Simulation summary

compound & space group & system & method & remark & result & observed \\
\hline
RhSn2 & I4/mcm & - & r²SCAN & - & lowest zone-centre optic mode frequency (negative when imaginary) 90.28 cm⁻¹ & - \\
fluorite-type platinum dialuminide & Fm-3m, #225 & uniaxial strain ∥ [001]: -1.2% & HSE06 & - & calculated E$_{g}$ 0.0 eV & unstrained PtAl2 (Fm-3m): band gap = 0 eV (a metal, no gap) \\
monoclinic Al$_{7}$Ag & P2/m, #10 & - & optB88-vdW & - & volume 17 Å³ per atom & - \\
orthorhombic Al$_{5}$InAs$_{6}$ & C222, #21 & - & PBEsol & - & volume 24 Å³ per atom & - \\
trigonal CoBaAsO$_{6}$ & P312, #149 & keeping the BaRhAsO$_{6}$ lattice & SOGGA & - & calculated E$_{g}$ 0.0 eV & - \\
monoclinic Hg$_{2}$Cd$_{3}$Se$_{4}$Te & Cm, #8 & - & MACE-MPA-0 (machine-learned potential) & - & bulk modulus B$_{0}$ 38 GPa & - \\
wolframite-type indium vanadate & P2/c, #13 & ε$_{biax}$ = -3% in the (001) plane & PBEsol & - & volume 11 Å³ per atom & unstrained InVO4 (Cmcm): volume = 13.53 Å³/atom (diffraction) \\
rhombohedral TlYSe$_{3}$ & R3m, #160 & - & HSE06+D3(BJ) & - & calculated lowest direct bandgap 1.098 eV; directionally averaged hole effective mass (harmonic mean) 0.488 m₀ & - \\
monoclinic PdTeSe$_{4}$ & P2/m, #10 & - & PET-OMAD-S (machine-learned potential) & - & bulk modulus B$_{0}$ 29 GPa & - \\
orthorhombic CuRuY & Imma, #74 & ε$_{biax}$ = +1% in the (001) plane & HSE06 & - & DOS within ~0.2 eV of E$_{F}$ 0.478 states/eV per atom; strain-induced change in total energy 2.150 meV per atom; average in-plane normal stress (+ tensile, − compressive) 1.929 GPa & - \\
monoclinic Hg$_{2}$Cd$_{4}$S$_{3}$TeSe$_{2}$ & Cm, #8 & ε$_{biax}$ = -3.6% in the (001) plane & HISS & - & calculated lowest direct bandgap 0.879 eV; strain-induced change in total energy 21.75 meV per atom; average in-plane normal stress (+ tensile, − compressive) -3.548 GPa & - \\
LiCu2PSe4 & I-42m & - & r²SCAN & - & calculated lowest direct bandgap 1.139 eV & - \\
monoclinic Nb$_{3}$SeS$_{8}$ & C2/m, #12 & - & rVV10 & - & DOS within ~0.4 eV of E$_{F}$ 0.563 states/eV per atom; frequency of the highest optical mode at Γ in the computed cell 351.5 cm⁻¹ & - \\
triclinic InMnAgS$_{3}$ & P1, #1 & - & PBEsol & - & bulk modulus B$_{0}$ 62 GPa & - \\
rhombohedral Ca$_{3}$Sr$_{3}$GeS$_{8}$ & R-3m, #166 & - & PBEsol & - & directionally averaged hole effective mass (harmonic mean) 0.531 m₀; Hill-averaged shear modulus G$_{H}$ 32.27 GPa; Young's modulus (Voigt–Reuss–Hill average) 80.27 GPa; elastic stiffness c11 90.80 GPa; elastic stiffness c12 29.15 GPa & - \\
trigonal NbZrHfTe$_{6}$ & P3m1, #156 & - & r²SCAN+rVV10 & - & volume 29 Å³ per atom & - \\
GaAl2Ge & R3m & - & r²SCAN & - & ρ$_{0λ}$ within the basal plane 12.81 10⁻¹⁶ Ω m²; ρ$_{0λ}$ along c 14.66 10⁻¹⁶ Ω m² & - \\
Mn3Pb & Fm-3m & on the lattice of Mn3Ge & HSE06 & doubtful; without LO-TO splitting & ω$_{max}$(Γ) 207 cm⁻¹ & - \\
tetragonal Al$_{2}$NiPt & P4/mmm, #123 & - & r²SCAN & - & DOS within ~0.2 eV of E$_{F}$ 0.355 states/eV per atom; mean carrier speed at the Fermi energy 7.547 10⁵ m/s; free-carrier plasma energy averaged over all directions 7.080 eV; ħω_p,ab 7.181 eV; Drude ħω_p (c-axis component) 6.875 eV; (ρλ)_avg over directions 8.398 10⁻¹⁶ Ω m² & - \\
tetragonal CeNI & P4/nmm, #129 & - & MACE-MPA-0+D3(BJ) (machine-learned potential) & - & Hill-averaged shear modulus G$_{H}$ 26.53 GPa; Young's modulus (Voigt–Reuss–Hill average) 63.82 GPa; elastic stiffness c11 116.1 GPa; elastic stiffness c12 23.31 GPa; elastic stiffness c13 12.18 GPa; elastic stiffness c33 39.57 GPa & - \\
tetragonal Ni$_{4}$ZrTi$_{2}$Sb$_{4}$ & I-42m, #121 & +3% [100]/[001] shear strain & HSE06 & - & calculated E$_{g}$ 0.9 eV & - \\
V2Ni2PtPd & Pmm2 & - & PBEsol & without LO-TO splitting & ω$_{max}$(Γ) 274 cm⁻¹ & - \\
BaYAgSTeSe & Cmc21 & - & RS-DDH & - & calculated E$_{g}$ 1.8 eV & - \\
tetragonal AuNbTa$_{2}$ & P4/mmm, #123 & - & HSE06 & - & bulk modulus B$_{0}$ 202 GPa & - \\